1. orthorhombic Ni2Si: PBEsol a-axis length 4.915 Å, length of lattice vector b 3.700 Å, c-axis lattice parameter 7.005 Å; vs observed: a = 5.009 Å (powder, X-ray diffraction, on the paper's own axes)
2. AlNb2C MAX phase [P63/mmc]: r2SCAN0 a-axis length 3.089 Å, c-axis lattice parameter 13.859 Å; vs observed: a = 3.107, c = 13.888 Å (polycrystal, aluminium-poor samples)
3. C15 Cr2Zr [Fd-3m]: OFR2 a-axis length 7.084 Å; vs observed: a = 7.215 Å (diffraction)
4. YSi2 [P6/mmm]: PBEsol a-axis length 4.067 Å, c-axis lattice parameter 3.892 Å; vs observed: a = 3.85, c = 4.14 Å (diffraction)